r²SCAN+D3(BJ) gives Hf2ZrS5Se in P3m1 (-1.5% biaxial strain in the (0001) plane) a lattice constant a of 3.602 Å, a lattice constant c of 17.85 Å, a density of 5.693 g/cm³, a mean distance to the nearest neighbour of 2.546 Å, a shortest distance from S to its first shell of neighbours of 2.517 Å and a longest distance from S to its first shell of neighbours of 2.548 Å.
PET-OMAD-S (machine-learned potential) predicts that Cd2SSe in Cm, monoclinic has a formation energy of -0.59 eV/atom.
vdW-DF2 predicts that yttrium oxyiodide in P4/nmm, tetragonal has a formation energy of -3.12 eV/atom.
DFT-PBE gives K2PtC2 in P-3m1, trigonal (applied [11-20]–[1-100] shear of +5.4%) (remark: doubtful) a static dielectric constant of 13.9.
DFT-PBE gives Nb5N6 in P63/mcm (-0.5% biaxial strain in the (10-10) plane) a density of states within about 0.4 eV of the Fermi level of 0.291 states/eV per atom, an energy relative to the unstrained cell of 1.037 meV/atom and a mean in-plane stress, positive in tension of -2.780 GPa.
WC predicts that a sheet of LuTaS2Se2 (biaxial strain ε∥ = -0.5%) has a density of states within about 0.2 eV of the Fermi level of 0.144 states/eV per atom.
PW91 gives Cs5RbBr6 in P2/m (-1.6% uniaxial strain along [100]) (remark: doubtful) a hole mass (harmonic mean over directions) of 1.341 m_e.
DFT-PBEsol gives wurtzite GaSb in P63mc (+1.2% biaxial strain in the (0001) plane) a calculated band gap of 0.00 eV. When GaSb (P63mc) is measured, the band gap is 0.84 eV (nanostructure, monochromated valence EELS onset).
CHGNet 0.3.0 (machine-learned potential) gives La3FeAl2O9 in P4/mmm, tetragonal a shear modulus (Hill average) of 87.19 GPa, a Young's modulus (Hill average) of 224.9 GPa, an elastic constant C11 of 288.4 GPa, an elastic constant C12 of 130.8 GPa, an elastic constant C13 of 121.8 GPa and an elastic constant C33 of 277.6 GPa.
PBE0@PBE predicts that Si2CO6 in C2 (-1% biaxial strain in the (001) plane) has a calculated band gap of 9.27 eV.
DFT-PBEsol predicts that CsSbNb2O7 in P4/mmm, tetragonal has a calculated smallest direct gap of 1.975 eV.
DFT-PBE gives CsPbClI2 in Pmmm, orthorhombic a transverse speed of sound in a polycrystal of 0.952 km/s and an elastic Debye temperature of 89.36 K.
EAM (force field) gives NiCu in P4/nmm a volume of 11.5 Å³/atom.
DFT-PBEsol predicts that B2 RuTa (remark: without LO-TO splitting) has a highest zone-center phonon frequency of 145 cm-1.
rev-vdW-DF2 gives Sc4SeTe5 in Cm (remark: doubtful) a hole mass (harmonic mean over directions) of 0.450 m_e.
rVV10 predicts that rock-salt hafnium carbide has a bulk modulus of 234 GPa. As measured, HfC (Fm-3m) has a bulk modulus of 241 GPa (298 K).
PBE+D3(BJ) gives 1T-platinum diselenide a lattice constant a of 3.772 Å, a lattice constant c of 4.817 Å, a density of 9.877 g/cm³, a mean distance to the nearest neighbour of 2.526 Å, a shortest distance from Se to its first shell of neighbours of 2.526 Å and a longest distance from Se to its first shell of neighbours of 2.526 Å. Experiment gives it a = 3.724, c = 5.062 Å (trigonal, C6) and a density of 9.53 g/cm³.
PBEsol+SOC predicts that Ni2GaAl in Fm-3m, cubic has a density of states within about 0.2 eV of the Fermi level of 0.425 states/eV per atom and a mean Fermi velocity of 7.169 10⁵ m/s.
DFT (r2SCAN) predicts that germanium carbide in F-43m, cubic (lattice parameters set to SiC values) has a bulk modulus of 333 GPa.
DFT-PBEsol predicts that Hf3Si3N8 in R3 (+3.38% shear strain between [0001] and [1-100]) has a mean distance to the nearest neighbour of 1.803 Å, a shortest distance from Hf to its first shell of neighbours of 1.962 Å and a longest distance from Hf to its first shell of neighbours of 2.207 Å.
hybrid DFT (HSE06) predicts that germanium-I has a calculated smallest direct gap of 0.271 eV.
DFT (r2SCAN) gives GaIn5N6 in P-6m2, hexagonal (remark: doubtful: the gap is so narrow that the bands may be crossed or inverted) a calculated smallest direct gap of 0.489 eV.
DFT-PBE gives BeHgZn2S4 in P3m1, trigonal a volume of 20.2 Å³/atom.
r²SCAN+rVV10 predicts that CrTaSe4 in Cmmm, orthorhombic has a net magnetic moment of 0.49 μB/atom.
PET-OMat-S (machine-learned potential) gives Ta3VN4O4 in Cm, monoclinic (remark: without LO-TO splitting) a highest zone-center phonon frequency of 925 cm-1.
DFT (r2SCAN) predicts that rock-salt lanthanum monotelluride has a volume of 34.2 Å³/atom. As measured, it has a volume of 33.22 Å³/atom (diffraction).
PBE0@PBE gives CaMg2Sb2 in P-3m1, trigonal (uniaxial [1-100] strain of +1.2%) a calculated smallest direct gap of 2.494 eV.
DFT-PBEsol predicts that Hf3C2N in C2/m, monoclinic ((010) biaxial strain, ε = +1.5%) has a density of states within about 0.4 eV of the Fermi level of 0.197 states/eV per atom, an energy relative to the unstrained cell of 9.680 meV/atom and a mean in-plane stress, positive in tension of 8.531 GPa.
DFT-PBEsol gives Cu2SeTe in P-6m2, hexagonal a lowest optical phonon at the zone centre (negative if imaginary) of 87.60 cm⁻¹.
DFT-PBEsol gives TiTaSi4 in Amm2 (+1.5% biaxial strain in the (001) plane) a volume of 14.5 Å³/atom.
PET-OMAD-S (machine-learned potential) gives a sheet of BiSbSe3 a mean in-plane Young's modulus of the sheet of 46.84 N/m.
DFT-PBE predicts that cesium oxide in R-3m, rhombohedral (uniaxial [1-100] strain of -3%) (remark: without LO-TO splitting) has a highest zone-center phonon frequency of 281 cm-1.